compound; symmetry; system; theory; result; observed
L-Mg2NF; -; N-site P, on 1 of 10 sublattice sites; DFT-HSE06; "calculated width of the largest electronic gap close to E_F 3.252 eV; calculated energy gap between occupied and unoccupied states 3.252 eV"; -
M'-yttrium orthotantalate; P2/c; Ta-site vanadium, on 1 of 4 sublattice sites; DFT-r2SCAN; "calculated width of the largest electronic gap close to E_F 2.761 eV; calculated energy gap between occupied and unoccupied states 2.761 eV"; undoped YTaO4 (P2/c): band gap = 5.1 eV (powder, absorption edge and luminescence excitation)
AgNCO; P2_1/m; Ag-site Pt, on 1 of 8 sublattice sites; DSH; "calculated width of the largest electronic gap close to E_F 2.762 eV; calculated energy gap between occupied and unoccupied states 2.663 eV; total magnetization of the cell 1 μB; largest atomic spin magnetic moment 0.397 μB"; -
TaVO5; Pmc2_1; -; DFT-HSE06; "calculated width of the largest electronic gap close to E_F 2.859 eV; calculated energy gap between occupied and unoccupied states 2.859 eV"; -
Ga3Al4BN8; Cm; -; DFT (LDA); "calculated width of the largest electronic gap close to E_F 3.029 eV; calculated energy gap between occupied and unoccupied states 3.029 eV"; -
AZTS; I-42m; -; DFT-HSE06; "calculated width of the largest electronic gap close to E_F 1.409 eV; calculated energy gap between occupied and unoccupied states 1.409 eV"; -
KBaHgSb; F-43m; neutral Ba-on-K antisite, 32 atoms per supercell; DFT (LDA); "calculated width of the largest electronic gap close to E_F 0.762 eV; calculated energy gap between occupied and unoccupied states 0.000 eV"; -
BaAg2SiSTe3; P1; neutral S-on-Te antisite (site 2 of 3), 32 atoms per supercell; DFT (LDA); "calculated width of the largest electronic gap close to E_F 0.707 eV; calculated energy gap between occupied and unoccupied states 0.707 eV"; -